Simulation summary

Crystal  Symmetry  Case  Functional  Remark  Result  experiment
hexagonal iron telluride(10-10)  -  10.7-Å-thick slab  DFT-PBE  -  E_vac − EF 4.59 eV  FeTe (P4/nmm): work function = 4.43 eV (film, 10 layers, (001) face, UPS)
AlAsN2O(010)  Cc  11.6-Å-thick slab  HSE06@PBE  -  theoretical band-gap energy 3.64 eV  -
Cd2PCl(11-20)  P3m1  8.6-Å-thick slab  SCAN  -  theoretical band-gap energy 1.15 eV  -
HgCd2Mg2TeSe4(100)  C2  4.8-Å-thick slab  HSE06@PBE  -  ionization energy 6.22 eV  -
nickel monoaluminide  R-3m  neutral Ni_{Al}, nickel-rich, 32 atoms/cell  DFT-r2SCAN  -  formation energy E_f -0.35 eV  -
ZnBeO2  Cm  -  MACE-MPA-0 (machine-learned potential)  -  E_f -2.18 eV atom⁻¹  -
2H-ScCuO2  P63/mmc  (11-20) surface, 4.8 Å film  DFT-r2SCAN  -  surface energy γ 1.30 J/m2  -
Al2Hg3S6  R3  Sn_{Al} (site 1 of 2), on 1 of 6 sublattice sites  DFT-HSE06  -  theoretical width of the largest electronic gap close to EF 0.806 eV; theoretical energy separation between the highest filled and lowest empty states 0.698 eV; total spin moment ms of the cell 1 Bohr magnetons; maximum site-projected spin moment 0.193 Bohr magnetons  -
PtHfS2Se2  Imm2  -  PET-OMat-S (machine-learned potential)  -  E_f -0.84 eV atom⁻¹  -
Na5Cl3Br2  C2/m  (100) surface, 9.1 Å film  DFT-PBE  doubtful: it includes the strain energy of another functional's geometry  surface energy γ 0.21 J/m2  -
ZrSnSSe3  Cm  sheet, 1 layer  PET-MAD-S 1.6+D3(BJ) (machine-learned potential)  -  E_f -0.97 eV atom⁻¹  -
GeSb2Se2Te2  R3m  sheet, 2 layers  HSE03  -  theoretical band-gap energy 0.00 eV  -
zinc-blende SiGe  F-43m  -  GFN1-xTB (tight binding)  -  bulk modulus B0 76 GPa  -
ZrHfSeTe3  P3m1  Sb_{Te} (site 2 of 6), on 1 of 18 sublattice sites  PBE+D3(BJ)  -  mean density of states in a window of roughly ±0.4 eV centred on EF 0.328 states/eV per atom  -
Sc2YF9  P-3m1  -  DFT (LDA)  -  ε∞ (isotropic average) 2.155; long-wavelength refractive index n∞ averaged over polarisation directions 1.468; signed birefringence (nε − nω) 0.003  -
TaWMo2Se8  Pmm2  neutral Mo vacancy (site 1 of 2), 24-atom cell, from the pure elements  PET-OMat-S (machine-learned potential)  doubtful: it includes the strain energy of another functional's geometry  formation energy E_f 3.98 eV  -
Bi4Se5S  Pm  -  PBE+D3(BJ)  -  GH 23.44 GPa; polycrystalline Young's modulus (Hill) 58.22 GPa; Bi2Se3–Bi2S3 mixing energy (R-3m endmembers as reference) 5.605 meV per atom  -
Mo4SSe7  P3m1  neutral Se vacancy (site 6 of 7), 36-atom cell  HSE06@PBE  -  theoretical width of the largest electronic gap close to EF 0.817 eV; theoretical energy separation between the highest filled and lowest empty states 0.817 eV  -
Ga2AlInO6  R3  -  PBE+D3  -  effective mass of electrons 0.24 m0  -
Sb4Se3Te3(010)  C2/m  4.1-Å-thick slab  DFT-r2SCAN  -  electron affinity (EA) 3.64 eV  -
VSiC2  P3m1  Bi_{V} (site 2 of 2), doped with 25% bismuth  DFT (LDA)  -  mean density of states in a window of roughly ±0.4 eV centred on EF 0.274 states/eV per atom  -
CSi2  Imma  (110) surface, 11.3 Å film  DFT-r2SCAN  -  mean density of states in a window of roughly ±0.2 eV centred on EF 0.205 states/eV per atom  -
GeSiC2(110)  I-42d  hydrogen-terminated film, 11.1 Å thick  HSE06@PBE  -  theoretical minimum direct band gap 2.972 eV  -
Ga3InTe4  I-42m  -  PET-MAD-S 1.6 (machine-learned potential)  -  E_f -0.26 eV atom⁻¹  -
fcc calcium(110)  Fm-3m  13.5-Å-thick slab  DFT-PBEsol  -  E_vac − EF 2.82 eV  Ca (fcc, Fm-3m): work function = 2.9 eV
Ni2GeSi(010)  P2_1/m  5.1-Å-thick slab  DFT-PBE  -  E_vac − EF 4.52 eV  -
SiGe3N4O2  P1  -  SevenNet-0 (machine-learned potential)  -  bulk modulus B0 84 GPa  -
NbTaLa2O8  P2  Y_{La} (site 1 of 2), on 1 of 4 sublattice sites  DFT-r2SCAN  -  unit-cell parameter a 5.257 Å; b 5.651 Å; lattice parameter c 5.447 Å; mean dopant-site bond length (CN = 8) 2.421 Å; atomic volume change ΔΩ/Ω0 -2.738 %  -
SnSi4C5  P3m1  neutral Si vacancy (site 2 of 4), 40-atom cell, from the pure elements  DFT-PBEsol  -  formation energy E_f 6.95 eV  -
Al3Cu2(10-10)  P-3m1  10.8-Å-thick slab  DFT-PBE  -  mean density of states in a window of roughly ±0.2 eV centred on EF 0.396 states/eV per atom  -
In2SeS  R3m  2D slab, 3-layer  rVV10  doubtful  electron affinity (EA) 5.33 eV  -
Al3Na7O8  P-1  neutral Vac_{Na} (site 7 of 7), 36-atom supercell  DFT-PBEsol  -  theoretical width of the largest electronic gap close to EF 3.051 eV; theoretical energy separation between the highest filled and lowest empty states 0.000 eV  -